Calculated properties

DFT-PBEsol gives 3C-SiC (F-43m) (+2% biaxial strain in the (001) plane) a calculated density of 3.136 g/cc, a mean distance to the closest neighbouring atom of 1.904 angstrom, a d_min(Si–first shell) of 1.904 angstrom, a longest Si bond length in the first coordination shell of 1.904 angstrom and an out-of-plane strain ε⊥ for the (001) orientation of -1.445 %. When unstrained SiC (cubic, F-43m) is measured, the density is 3.2 g/cm³ (298 K).
MACE-MPA-0 (machine-learned potential) gives ordered Sc0.5In0.5N (R-3m, No. 166) ((0001)-plane biaxial strain: -1%) an E_strained − E_unstrained of 3.211 meV/atom and an average in-plane normal stress (+ tensile, − compressive) of -4.312 GPa.
DFT-PBEsol gives TaW2N3 (Amm2) (+1.5% biaxial strain in the (100) plane) a longest Ta bond length in the first coordination shell of 2.218 angstrom and an out-of-plane strain ε⊥ for the (100) orientation of -0.914 %.
DFT-PBE gives BaPbSn2O6 (Pmm2, No. 25) a V/N of 14.4 Å³/atom.
DFT-PBE predicts that Ga2NP (Cm) (remark: doubtful: it includes the strain energy of another functional's geometry) has a formation energy of -0.21 eV/atom.
DFT-r2SCAN gives InGaO3 (R-3, No. 148) a V/N of 11.2 Å³/atom. As measured, InGaO3 (P63/mmc) has a volume of 11.42 Å³/atom (diffraction).
PET-OMAD-S (machine-learned potential) gives PdPtGe (Pm, No. 6) ((010)-plane biaxial strain: -1.6%) an E_strained − E_unstrained of 2.213 meV/atom and an average in-plane normal stress (+ tensile, − compressive) of -1.700 GPa.
DFT-r2SCAN predicts that ordered Sc0.625Al0.375N (P3m1, No. 156) has a calculated density of 3.559 g/cc, a mean distance to the closest neighbouring atom of 2.043 angstrom, an a-axis length of 3.611 angstrom and a cell parameter along the c axis of 17.26 angstrom.
HSE06@PBE gives an isolated sheet of NbOBrI (isotropic in-plane strain of +3%) a computed direct band gap of 2.112 eV.
PBE+U gives CsPtCoF5 (Imma, No. 74) a V/N of 17.4 Å³/atom.
DFT-PBE predicts that Sc2GeSiO7 (Cm, No. 8) has a d_min(Si–first shell) of 1.618 angstrom and a longest Si bond length in the first coordination shell of 1.665 angstrom.
DFT-PBE gives hafnium(III) nitride (HfN) (P63/mmc, No. 194) a DOS within ~0.2 eV of EF of 0.256 states/eV per atom and a mean Fermi speed of 4.995 10⁵ m/s.
DFT-r2SCAN predicts that PbZnSSe (P4/mmm, No. 123) (pressure: 4 GPa) has a V/N of 21.8 Å³/atom.
PBE+U gives Ca3MnPtO6 (R-3c, No. 167) a magnetic moment of 0.00 μ_B/atom.
DFT-PBE gives monoclinic aluminum orthoniobate (+1% axial strain along [001] at fixed cross-section) (remark: doubtful) a hole effective mass (harmonic mean over directions) of 2.946 m_e.
DFT-PBEsol gives Ag5CuIn2 (Pm, No. 6) a DOS within ~0.2 eV of EF of 0.317 states/eV per atom.
MEAM (force field) predicts that Ni3Al4 (C2/m) (remark: doubtful: it relaxed to a cell whose proportions differ from the given one's by over 8%; without LO-TO splitting) has a highest Γ-point phonon frequency of 399 cm^-1.
DFT-PBEsol predicts that Nb2AlC MAX phase (P63/mmc, No. 194) (with the lattice vectors of Nb2GaC) has a computed energy band gap of 0.00 eV. Experiment gives unstrained Nb2AlC (MAX phase, P63/mmc) a band gap of 0 eV (a metal, no gap).
MACE-MPA-0 (machine-learned potential) gives Sc2GaAlO6 (Cm, No. 8) (under uniaxial strain of -1.5% in the [100] direction) a V/N of 11.0 Å³/atom.
MACE-MPA-0 (machine-learned potential) predicts that NaAuTe (P63/mmc, No. 194) (under uniaxial strain of +1% in the [0001] direction) has an E_strained − E_unstrained of 0.203 meV/atom and a tension-positive uniaxial stress of 0.233 GPa.
DFT-HSE06 predicts that CaMnF4 (I4/mcm, No. 140) has a computed energy band gap of 5.12 eV.
DFT-PBEsol predicts that B2 TiZn (Pm-3m) has a V/N of 14.9 Å³/atom.
vdW-DF-C09 gives Ge2Pb3C3Sn2 (P3m1, No. 156) a computed energy band gap of 0.00 eV.
DFT-PBE predicts that Sc2In2AlGaN6 (Pm, No. 6) ((010)-plane biaxial strain: +0.5%) has a V/N of 11.3 Å³/atom.